Crystal; Symmetry; Case; Method; Remark; Highest-frequency Γ mode without LO–TO splitting [cm^-1]; measured
monoclinic CS₂SeY₄; No. 10; -; PBEsol; without LO-TO splitting; 405; -
trigonal ordered TiS₁.₂₅Te₀.₇₅; No. 156; on the lattice of Sn4S5Te3; r2SCAN+D3(BJ); without LO-TO splitting; 308; -
tetragonal PbSbTi₂Zr₂; No. 107; -; PET-OMAD-S (machine-learned potential); without LO-TO splitting; 279; -
cubic Al₂MgSe₄; No. 227; -; PBEsol; without LO-TO splitting; 368; -
Ag2SrI4; C2/m; -; PET-OMat-S+D3(BJ) (machine-learned potential); without LO-TO splitting; 135; -
trigonal Br₆GaGeRb; No. 149; -; PET-OMat-S (machine-learned potential); without LO-TO splitting; 196; -
tetragonal AlCd₂LiO₄; No. 121; on the lattice of LiZn2AlO4; r2SCAN; without LO-TO splitting; 832; -
monoclinic Cl₂Cs₂H₄K₃Na; No. 5; -; PBEsol; without LO-TO splitting; 933; -
tetragonal In₃LaPt; No. 107; -2% biaxial strain in the (001) plane; r2SCAN; without LO-TO splitting; 187; -
rhombohedral Cl₆NaRbSn₂; No. 146; -; r2SCAN; without LO-TO splitting; 269; -
rhombohedral As₄Ga₂In₅Sb₃; No. 160; -; BEEF-vdW; without LO-TO splitting; 225; -
tetragonal CuNiSi₂Zr; No. 119; -; PBEsol; without LO-TO splitting; 513; -
trigonal Cd₄Se₅TeZn₂; No. 156; -; r2SCAN; without LO-TO splitting; 223; -
orthorhombic nickel monosilicide (NiSi); No. 59; +1.5% shear strain between [010] and [100]; PET-MAD-S 1.6 (machine-learned potential); without LO-TO splitting; 426; NiSi (Pnma): highest zone-centre phonon = 398 cm⁻¹ (film, Raman scattering at room temperature)
orthorhombic indium sulphide (In₂S₃); No. 60; -; HSE06; without LO-TO splitting; 362; In2S3 (beta, I41/amd): highest zone-centre phonon = 368 cm⁻¹ (300 K, Raman)
trigonal CSi₂Sn₅; No. 156; at 4 GPa; HSE06; without LO-TO splitting; 731; -
rhombohedral Cl₆HgNa₂Pb; No. 146; +1.5% uniaxial strain along [1-100], other dimensions held; PBEsol; without LO-TO splitting; 235; -
Au2BrI; P42cm; -; r2SCAN+D3(BJ); without LO-TO splitting; 225; -
monoclinic palladium(II) selenite (PdSeO₃); No. 11; -1.6% biaxial strain in the (001) plane; rVV10; without LO-TO splitting; 701; -
cubic AlMo; No. 227; -; vdW-DF2; without LO-TO splitting; 320; -
trigonal AsGa₄N₃; No. 156; -; PBEsol; without LO-TO splitting; 628; -
cubic AuCuY₂; No. 225; on the lattice of Y2CuGa; r2SCAN; without LO-TO splitting; 165; -
monoclinic MoTaW₂; No. 12; -; SevenNet-l3i5 (machine-learned potential); without LO-TO splitting; 210; -
rhombohedral S; R-3; at 2 GPa; rVV10; without LO-TO splitting; 429; S (R-3) at ambient pressure: highest zone-centre phonon = 471 cm⁻¹ (183 K, Raman)